Formula & Space group & Functional & Volume per atom [Å3/atom] & observed \\
\hline
Na2BaCdP2 & Pmc21 & r²SCAN+rVV10 & 24.7 & - \\
Ba2Ag2BiSb & P-6m2 & DFT (PBE) & 33.2 & - \\
MgPt5W4 & P4/m, no. 83 & DFT (PBE) & 15.8 & - \\
Ac7Cl25K4 & Pm, no. 6 & HSEsol & 28.7 & - \\
I6ThZr2 & P6_3/mcm, no. 193 & r²SCAN+rVV10 & 33.3 & - \\
Cl4La3LuO4 & I4mm, no. 107 & hybrid DFT (HSE06) & 18.9 & - \\
chalcopyrite copper indium diselenide & I-42d, no. 122 & r²SCAN+rVV10 & 24.2 & volume = 24.29 Å³/atom (diffraction) \\
Ba3Hg2Sr & P4/mmm, no. 123 & DFT (r2SCAN) & 44.2 & - \\
Cs2RbSrBr5 & P21/m & DFT (r2SCAN) & 41.2 & - \\
FI3Th & C2/m, no. 12 & r²SCAN+rVV10 & 37.7 & - \\
FeIrS4 & P2_1/c, no. 14 & DFT (r2SCAN) & 14.3 & - \\
CrCs2O3S & C2/m, no. 12 & DFT (PBE) & 28.3 & - \\
CrFe2GaO6 & Pc, no. 7 & r²SCAN+U & 9.9 & - \\
Hf6PdSb & Pm-3 & DFT (r2SCAN) & 20.6 & - \\
N6Sn2Sr3Zn2 & R-3m, no. 166 & r²SCAN+rVV10 & 13.9 & - \\
Ba2BiF & Cmcm, no. 63 & DFT (r2SCAN) & 35.4 & - \\
ClEuGdO2 & C2/m, no. 12 & DFT (PBE) & 19.2 & - \\
GdHgPd & P-62m, no. 189 & DFT (PBE) & 22.4 & - \\
Ba2HfO6Sn & R-3m, no. 166 & DFT (r2SCAN) & 14.3 & - \\
Be3F9MgNa & R3, no. 146 & DFT (r2SCAN) & 13.2 & - \\
SeSiU & I4/mmm, no. 139 & DFT (r2SCAN) & 21.7 & - \\
double perovskite Ba2MnMoO6 & - & DFT (PBE) & 13.9 & volume = 13.62 Å³/atom (diffraction) \\
CuErScZn & P4/nmm, no. 129 & DFT (PBEsol) & 18.7 & - \\
Nb5Sb4 & I4/m & DFT (r2SCAN) & 21.5 & volume = 21.02 Å³/atom (diffraction) \\